First-principles data

1. L10 NiFe: CHGNet 0.3.0 (machine-learned potential) volume 11.2 Å³ per atom [lab value: volume 11.49 Å³/atom (diffraction)]